Computed values

With HSE03, we obtain for trigonal In3GaTe2Se2 in P3m1 a calculated band gap of 0.7 eV. With GGA-PBEsol, we obtain for orthorhombic Ti2VMoN2 in Imm2 ([010] axis strained uniaxially by -1%) a calculated band gap of 0.0 eV. Calculations on orthorhombic SnO (tin monoxide) in Pmn21 (biaxially strained by +2.4% in the (010) plane, cell otherwise fixed) with DFT-LDA yield an energy relative to the unstrained cell of 5.371 meV/atom and a mean in-plane stress, positive in tension of 1.862 GPa. With r2SCANh, we obtain for trigonal Ga2PAs in P3m1 a calculated band gap of 1.6 eV. Measurements on Ga2PAs (alloy, F-43m) find a band gap of 2.0 eV (300 K). Calculations on PbSnSSe in Pmm2 (+3.6% shear strain between [100] and [010]) with DFT-LDA (remark: doubtful) yield an energy relative to the unstrained cell of 1.652 meV/atom and a shear stress of 0.614 GPa. With MACE-MPA-0 (machine-learned potential), we obtain for a sheet of WSSe (+3% biaxial strain in its plane) a lowest optical phonon at the zone centre (negative if imaginary) of 169.4 cm⁻¹. Calculations on monoclinic CdHgZn2Te4 in Cm ([010] axis strained uniaxially by +3%) with GGA-PBE yield a lattice constant a of 16.65 Å, a lattice constant b of 4.651 Å, a lattice constant c of 7.747 Å, a density of 5.949 g/cm³, a mean distance to the nearest neighbour of 2.734 Å and a shortest distance from Cd to its first shell of neighbours of 2.845 Å. Calculations on monoclinic B6N5P in Cm with MACE-MPA-0 (machine-learned potential) yield a volume of 7 Å³ per atom. With GGA-PBEsol, we obtain for rock-salt TiN in Fm-3m (on the lattice of GaN) an elastic constant C44 of 168.9 GPa, a Poisson's ratio (Hill average) of 0.223, a longitudinal speed of sound in a polycrystal of 10.01 km/s, a transverse speed of sound in a polycrystal of 5.976 km/s and an elastic Debye temperature of 932.6 K. As measured, unstrained TiN (B1, Fm-3m) has a Debye temperature of 636 K (calorimetric, computed per mole of metal atoms, not per mole of all atoms, low-temperature specific heat). As measured, unstrained TiN (Fm-3m) has a Poisson's ratio of 0.25, a longitudinal speed of sound of 9.4 km/s (Brillouin scattering) and a transverse speed of sound of 5.72 km/s (Brillouin scattering). As measured, unstrained TiN (cubic, Fm-3m) has a C44 of 163 GPa. With GGA-PBE, we obtain for Zn5SSe3Te in Imm2 (-0.8% biaxial strain in the (001) plane) a lattice constant a of 4.052 Å, a lattice constant b of 4.052 Å, a lattice constant c of 28.98 Å, a density of 5.049 g/cm³, a mean distance to the nearest neighbour of 2.471 Å and a shortest distance from Se to its first shell of neighbours of 2.480 Å. Calculations on Pt5Se4 in P21/c (-3% biaxial strain in the (001) plane) with PET-OMat-S (machine-learned potential) yield a volume of 19 Å³ per atom. When unstrained Pt5Se4 (P21/c) is measured, the volume is 18.35 Å³/atom (diffraction). With GGA-PBE, we obtain for rhombohedral bismuth in R-3m a density of 9.416 g/cm³, a mean distance to the nearest neighbour of 3.107 Å, a lattice constant a of 4.585 Å, a lattice constant c of 12.14 Å and a mean distance from the Bi site to its 3 nearest neighbours of 3.107 Å. Measurements on it find a density of 9.8 g/cm³ (A7, 293 K) and a = 4.546, c = 11.862 Å (hexagonal axes, 298 K, asymmetric X-ray film method). Calculations on rhombohedral Ta8C5 in R-3m with r²SCAN yield a density of states within about 0.4 eV of the Fermi level of 0.420 states/eV per atom. With GGA-PBEsol, we obtain for monoclinic MgZnSe2 in Cm (biaxially strained by +1.6% in the (100) plane, cell otherwise fixed) a hole mass (harmonic mean over directions) of 0.428 m_e, an energy relative to the unstrained cell of 4.461 meV/atom and a mean in-plane stress, positive in tension of 1.886 GPa. With GGA-PBE, we obtain for trigonal Al2NP in P3m1 (remark: doubtful) an elastic constant C44 of 52.16 GPa, a Poisson's ratio (Hill average) of 0.280, a Vickers hardness (empirical estimate) of 8.648 GPa, a longitudinal speed of sound in a polycrystal of 8.347 km/s, a transverse speed of sound in a polycrystal of 4.614 km/s and an elastic Debye temperature of 617.0 K. With PET-MAD-S 1.6 (machine-learned potential), we obtain for tetragonal Y2ScInN4 in I-4m2 a lowest optical phonon at the zone centre (negative if imaginary) of 98.16 cm⁻¹. With GGA-PBE, we obtain for Mg2SiO4 in Fd-3m (+1.8% shear strain between [001] and [110]) a mean electron effective mass of 0.38 electron masses. Calculations on rhombohedral SnGeSi6 in R3m (at 3 GPa) with GGA-PBE yield a lattice constant a of 7.891 Å, a lattice constant c of 9.634 Å, a density of 3.450 g/cm³, a mean distance to the nearest neighbour of 2.392 Å, a shortest distance from Ge to its first shell of neighbours of 2.406 Å and a longest distance from Ge to its first shell of neighbours of 2.558 Å. With PET-OMat-S+D3(BJ) (machine-learned potential), we obtain for trigonal selenium an elastic constant C44 of 29.98 GPa and a Poisson's ratio (Hill average) of 0.254. In experiments on Se (P3121), the C44 is 18.3 GPa (single crystal) and the Poisson's ratio is 0.27. Calculations on a sheet of MoSeTe (-0.75% uniaxial strain in its plane, at right angles to a shortest lattice vector) with PET-OMat-S (machine-learned potential) (remark: without LO-TO splitting) yield a highest zone-center phonon frequency of 316 cm⁻¹. With GGA-PBEsol, we obtain for hexagonal lanthanum oxysulfide (-1.2% (10-10) biaxial strain) a volume of 19 Å³ per atom. Measurements on unstrained La2O2S (P-3m1) find a volume of 19.70 Å³/atom (diffraction). With PBE+SOC, we obtain for an isolated sheet of SnS2 (tin disulfide) an ionization potential of 6.0 eV. Calculations on trigonal ZrSi3C2Ge2 in P3m1 with PET-OMat-S (machine-learned potential) yield a volume of 17 Å³ per atom. Calculations on trigonal VW2MoS8 in P3m1 (at 1.5 GPa) with DFT-LDA yield a net magnetic moment of 0.0 μB per atom.